Simulation summary

Formula & Symmetry & System & measured & Theory & Remark & Result \\
\hline
CrAl3 & Pm-3m & - & - & DFT-r2SCAN & without LO-TO splitting & highest Γ-point phonon frequency 363 1/cm \\
ordered WS1.25Se0.75 & Cm, no. 8 & +2% biaxial strain in the (100) plane & - & PBE+D3(BJ) & - & atomic volume 18.9 Å^3/atom \\
zincblende CdTe & F-43m, no. 216 & -1% biaxial strain in the (001) plane & unstrained CdTe (F-43m): highest zone-centre phonon = 141 cm⁻¹ (Raman scattering) & Stillinger-Weber (force field) & without LO-TO splitting & highest Γ-point phonon frequency 206 1/cm \\
Hg2SeTe & R-3m & - & - & MACE-MPA-0 (machine-learned potential) & - & atomic volume 27.1 Å^3/atom \\
cubic GaSb & - & - & shear modulus = 34.2 GPa (isotropic average of measured elastic constants), Young's modulus = 88 GPa (zincblende, isotropic polycrystal average), C11 = 88.4 GPa (cubic, single crystal), C12 = 40.3 GPa (cubic), C44 = 43.22 GPa (single crystal, 300 K), Poisson's ratio = 0.3 (sphalerite) & DFT-PBE & - & G_VRH 28.58 GPa; polycrystalline Young's modulus (Hill) 70.99 GPa; second-order elastic constant C11 72.89 GPa; second-order elastic constant C12 32.32 GPa; second-order elastic constant C44 35.96 GPa; Hill-averaged Poisson ratio 0.242 \\
wurtzite InN & P63mc, no. 186 & -1.5% biaxial strain in the (10-10) plane & - & PET-MAD-S 1.6+D3(BJ) (machine-learned potential) & - & min. optical phonon freq. at Γ (imag. as negative) 86.51 1/cm \\
FeCu & R-3m & - & - & PET-OMat-S (machine-learned potential) & without LO-TO splitting & highest Γ-point phonon frequency 269 1/cm \\
Co2PtSi6 & Immm, no. 71 & - & - & MACE-MPA-0 (machine-learned potential) & - & atomic volume 14.0 Å^3/atom \\